## carbon dioxide (Cmce), under an applied pressure of 0.5 GPa
rVV10 results
volume: 13.4 Å³/atom
experiment: CO2 (Pa-3) at ambient pressure: volume 14.82 Å³/atom (150 K, diffraction)

## Ta2WGe2 (P4/mbm)
PET-OMat-S (machine-learned potential) results
volume: 16.4 Å³/atom

## GaIn2N3 (Imm2)
PET-MAD-S 1.6 (machine-learned potential) results
volume: 14.1 Å³/atom

## HfSnPtS6 (P3m1)
r²SCAN+D3(BJ) results
volume: 21.3 Å³/atom

## Cs2NaInF6 (Fm-3m)
LDA+U results
volume: 16.2 Å³/atom
experiment: volume 17.65 Å³/atom (diffraction)

## Co7Al (Fm-3m)
EAM (force field) results
volume: 11.7 Å³/atom

## InGaB2As4 (Cm), under an applied pressure of 5 GPa
PBEsol results
volume: 17.9 Å³/atom

## NbZn2Al (P4/mmm)
LDA results
volume: 14.3 Å³/atom